C14H16S4 (P-1): theory against experiment

Volume: calculated: r2SCAN+rVV10 9.76 Å³/atom | expt.: 10.52 Å³/atom (293 K, diffraction)